Formula & Space group & Case & Method & Remark & Result & experiment \\
\hline
Zr3Cd & Pm-3m & - & PBEsol+SOC & - & density of states within about 0.2 eV of the Fermi level 0.969 states/eV per atom; mean Fermi velocity 2.717 10⁵ m/s & - \\
MgCl$_{2}$ & P-4m2 & - & GW (G₀W₀@PBE) & - & calculated smallest direct gap 7.891 eV & MgCl2 (R-3m): band gap = 7.5 eV (estimated from Cl K X-ray emission and absorption spectra) \\
ZrVCN & P4/mmm & - & DFT-PBEsol & doubtful & lowest optical phonon at the zone centre (negative if imaginary) 201.1 cm⁻¹ & - \\
InSbSe$_{2}$Te & R3m & (0001) plane strained biaxially by -1% & PBE+D3(BJ) & - & lowest optical phonon at the zone centre (negative if imaginary) 44.06 cm⁻¹ & - \\
gamma-TiH & P42/mmc & - & DFT-PBEsol & - & lattice constant a 2.911 Å; lattice constant c 4.563 Å; density 4.199 g/cm³; mean distance to the nearest neighbour 1.849 Å & - \\
Zr$_{2}$Ni$_{2}$ZnGe & Amm2 & - & MACE-MPA-0 (machine-learned potential) & - & shear modulus (Hill average) 61.26 GPa; Young's modulus (Hill average) 158.7 GPa; Poisson's ratio (Hill average) 0.296; longitudinal speed of sound in a polycrystal 5.164 km/s; transverse speed of sound in a polycrystal 2.782 km/s; elastic Debye temperature 372.4 K & - \\
TiS$_{2}$ & P-3m1 & (0001) plane strained biaxially by -1.5% & DFT (LDA) & - & density of states within about 0.2 eV of the Fermi level 0.229 states/eV per atom; mean Fermi velocity 3.953 10⁵ m/s; energy relative to the unstrained cell 4.684 meV/atom; mean in-plane stress, positive in tension -2.827 GPa & - \\
TaNbV$_{2}$O$_{10}$ & Pm & - & DFT-PBEsol & - & hole mass (harmonic mean over directions) 2.388 m_e & - \\
Ba2CdGeO5 & Pmm2 & at 6 GPa & DFT (r2SCAN) & - & longest distance from O to its first shell of neighbours 2.142 Å; change in volume -6.293 % & - \\
Mn$_{2}$FeCo & P4/mmm & - & SevenNet-0 (machine-learned potential) & - & volume 11.2 Å³/atom & - \\
HfGeO$_{4}$ & P-4m2 & - & GW (G₀W₀@LDA) & - & calculated band gap 2.11 eV & - \\
TiWO5 & Pmm2 & - & SevenNet-0 (machine-learned potential) & - & shear modulus (Hill average) 60.93 GPa; Young's modulus (Hill average) 161.1 GPa & - \\
AgPt3B & P6/mmm & - & DFT-PBEsol & - & energy of formation -0.19 eV/atom & - \\
InGa$_{3}$Al$_{2}$N$_{6}$ & Cm & biaxially strained by +3% in the (010) plane, cell otherwise fixed & PET-OMat-S (machine-learned potential) & - & energy relative to the unstrained cell 25.46 meV/atom; mean in-plane stress, positive in tension 10.66 GPa & - \\
RuCoNi2 & Cc & - & DFT-PBE & - & energy of formation 0.10 eV/atom & - \\
YSc2N3 & P-3m1 & - & PET-OMat-S+D3(BJ) (machine-learned potential) & - & energy of formation -2.02 eV/atom & - \\
delta-MoN & P63mc & - & BLYP & - & density of states within about 0.4 eV of the Fermi level 0.420 states/eV per atom & - \\
Li2IrOsO6 & R3 & - & DFT (r2SCAN) & - & density of states within about 0.2 eV of the Fermi level 0.430 states/eV per atom & - \\
BaSrZr$_{2}$O$_{6}$ & Amm2 & (001) plane strained biaxially by -1.5% & DFT (LDA) & - & longest distance from Zr to its first shell of neighbours 2.100 Å; strain normal to the (001) plane 1.251 % & - \\
CuAu-ordered GaAs$_{0.5}$Sb$_{0.5}$ & - & lattice fixed to that of Al$_{2}$AsSb & hybrid DFT (HSE06) & - & calculated band gap 0.37 eV & unstrained GaAs0.5Sb0.5 (alloy, F-43m): band gap = 0.81 eV \\
TiMoSe$_{4}$ & P-6m2 & -1% [0001] uniaxial strain & PBE+D3(BJ) & - & lattice constant a 3.358 Å; lattice constant c 12.35 Å; density 6.334 g/cm³; mean distance to the nearest neighbour 2.538 Å; shortest distance from Ti to its first shell of neighbours 2.536 Å; longest distance from Ti to its first shell of neighbours 2.536 Å & - \\
YbYH2O4 & Pm & - & DFT-PBEsol & - & mean distance from the Yb site to its 7 nearest neighbours 2.279 Å & - \\
ordered Ga$_{0.5}$Al$_{0.5}$N & Pmc2$_{1}$ & uniaxial strain ∥ [010]: -3%, transverse dimensions constant & DFT (r2SCAN) & - & calculated band gap 3.71 eV & - \\
InGa$_{2}$P$_{3}$ & P6$_{3}$mc & - & DFT-PBE & - & elastic Debye temperature 364.7 K & - \\